Calculated properties

With HSE06+D3, we obtain for HOF (space group P212121) an average volume per atom of 10 Å^3/atom.
With PBEsol+SOC, we obtain for tetragonal Ag₅AlMn (space group P4/mmm, No. 123) a near-Fermi-level density of states (DOS, window half-width ≈ 0.4 eV) of 0.439 states/eV per atom, a highest spin moment of any atom of 4.068 μB and a largest orbital moment magnitude on any atom of 0.004 μB.
With PET-OMat-S (machine-learned potential), we obtain for monoclinic Au₂BaMgZn (space group C2, No. 5) an average volume per atom of 25 Å^3/atom.
With hybrid DFT (HSE06), we obtain for tetragonal LaMnRuSi₂ (space group I4̄m2, No. 119) (remark: doubtful: it includes the strain energy of another functional's geometry) a heat of formation of -0.7 eV/atom.
Measurements on unstrained AlFe (Pm-3m) find an ordered moment of 0 μB (for Fe). Calculations on CsCl-type AlFe (+2% uniaxial strain along [110]) with DFT (LDA) yield a near-Fermi-level density of states (DOS, window half-width ≈ 0.2 eV) of 1.154 states/eV per atom, a mean carrier speed at the Fermi energy of 3.058 10⁵ m/s, a spin polarization P close to the Fermi level of -66.38 % and a highest spin moment of any atom of 0.666 μB.
Calculations on Nb8Ni3Au (space group C2/m) with vdW-DF2 yield a near-Fermi-level density of states (DOS, window half-width ≈ 0.4 eV) of 0.800 states/eV per atom.
Calculations on V6RhGa (space group Pm-3) (-1.5% biaxial strain in the (110) plane) with DFT (r2SCAN) yield a near-Fermi-level density of states (DOS, window half-width ≈ 0.2 eV) of 0.960 states/eV per atom, an energy difference ΔE with respect to the unstrained lattice of 6.884 meV/atom and an average in-plane stress (tensile positive) of -5.487 GPa.
As measured, MgP2Si (I-42d) has a volume of 20.65 Å³/atom (diffraction). With PET-OMat-S (machine-learned potential), we obtain for chalcopyrite MgP₂Si (space group I4̄2d, No. 122) an average volume per atom of 21 Å^3/atom.
In experiments on Ba2UP2O10 (C2/m), the volume is 15.35 Å³/atom (293 K, diffraction). With LDA+U, we obtain for Ba2UP2O10 (space group C2/m) an average volume per atom of 15 Å^3/atom.
Calculations on triclinic C₆H₂₂Br₄N₂Sn (space group P1̄, No. 2) with mBEEF yield a conduction-band effective mass of 1.15 m0.
With DFT (PBEsol), we obtain for Sr2ZrO2Se2 (space group I4/mmm) a heat of formation of -2.6 eV/atom.
With PET-OMat-S (machine-learned potential), we obtain for rhombohedral AuCoO₂ (space group R3̄m, No. 166) an average volume per atom of 11 Å^3/atom.
Calculations on HgN4H8Cl2 (space group C2/m) with PBEsol+D3 yield a conduction-band effective mass of 1.04 m0.
With LAK, we obtain for cubic Co₂HfMg (space group Fm3̄m, No. 225) an average volume per atom of 15 Å^3/atom.
Calculations on tetragonal FeNiPt₂ (space group P4/mmm, No. 123) with DFT (PBEsol) yield a magnetic moment of 1.0 Bohr magnetons per atom.
Calculations on trigonal Al₂LaLuO₆ (space group P3̄m1, No. 164) (at 15 GPa) with HSE06+BSE yield a BSE refractive index at 589 nm of 2.003.